DFT results

crystal & symmetry & case & method & remark & atomic volume [Å^3/atom] & measured \\
\hline
cubic Ba$_{2}$BiTaO$_{6}$ & - & - & DFT-LDA & - & 15.3 & - \\
ScCuS2 & P-421m & - & GGA-PBEsol & - & 17.1 & ScCuS2 (P3m1): volume 18.40 Å³/atom (diffraction) \\
GaAl7N8 & Cmmm & -2% biaxial strain in the (001) plane & PET-OMat-S (machine-learned potential) & - & 8.3 & - \\
Al1 As5 Ga3 In1 & R3m & - & r²SCAN & - & 23.9 & - \\
Mo2 Nb3 Rh1 & P4/mmm & - & GGA-PBEsol & - & 16.1 & - \\
Br1 Cl2 Cu2 Hg1 I1 & P1 & - & PET-OMat-S (machine-learned potential) & - & 28.6 & - \\
Br4 O1 W1 & P1 & - & vdW-DF2 & - & 29.0 & - \\
In1 N1 Zr2 & R3m & - & GGA-PBEsol & - & 17.0 & - \\
As1 In4 P1 Sb2 & Cm & - & WC & - & 30.3 & - \\
Ag2 Cl3 Na1 & I4/mmm & - & r2SCAN+D3(BJ) & - & 20.9 & - \\
Ag1 Ga1 Mg2 & R3m & - & r2SCAN+SOC & - & 18.8 & - \\
Hg1 Li1 Rb1 Se2 & I$\bar{4}$m2 & - & rev-vdW-DF2 & - & 26.8 & - \\
Hf1 O8 Ti1 Zr2 & I$\bar{4}$2m & biaxially strained by -1% in the (001) plane & HSE & - & 10.8 & - \\
Ge1 Sb1 Te3 & R3m & under uniaxial strain of -0.8% in the [1$\bar{1}$00] direction & r2SCAN+rVV10 & - & 30.2 & - \\
Ag5 Al3 & P4/mmm & - & MS-B86bl & - & 16.3 & - \\
Cr1 F5 Li2 O1 & Cm & - & r²SCAN & - & 11.1 & - \\
Ag2 Al1 Ca3 & Cmmm & - & PET-MAD-S 1.6 (machine-learned potential) & - & 25.2 & - \\
Au3 V1 & P4/nmm & - & MS0 & doubtful: it relaxed to a cell whose proportions differ from the given one's by over 8% & 16.0 & - \\
Ga4PSb3 & Cmmm & - & r²SCAN & - & 21.9 & - \\
Al2 Ga4 N4 P1 Sb1 & Cm & biaxially strained by +3% in the (100) plane & PET-OMat-S (machine-learned potential) & - & 15.6 & - \\
Bi3 Cs2 Rb1 S1 Se3 Te2 & P1 & - & PET-OMat-S (machine-learned potential) & - & 36.2 & - \\
Ga6P2AsSb3 & P3m1 & +2.4% uniaxial strain along [0001] & r²SCAN & - & 25.3 & - \\
Mg5SSe4 & Immm & +3.6% uniaxial strain along [010] & PET-OMat-S (machine-learned potential) & - & 20.7 & - \\
CuAlSTe & Cc & - & DFT-LDA & - & 21.8 & - \\
LiIrAs2O6 & R3 & - & HSE & doubtful: it relaxed to a cell whose proportions differ from the given one's by over 8% & 13.0 & - \\
As4 In5 Sb1 & R3m & under an applied pressure of 2 GPa & r2SCAN0 & - & 28.2 & - \\
MgFeNi2C & P4/mmm & - & r²SCAN & doubtful & 11.2 & - \\
β-Ti$_{3}$Au & Pm$\bar{3}$n & - & GGA-PBEsol & - & 16.0 & volume 16.54 Å³/atom (diffraction) \\
Nb6IrRh & Pm-3 & - & PET-OMAD-S (machine-learned potential) & - & 16.7 & - \\
Al2 As4 B1 Ga1 & R3m & - & PBEsol+D3(BJ) & - & 20.0 & - \\
Cd1 Pb1 Sn2 Te4 & P2/m & - & PET-OMAD-S (machine-learned potential) & - & 30.6 & - \\
Cr2 V3 W7 & Immm & biaxially strained by +3.6% in the (100) plane & HSE & - & 14.8 & - \\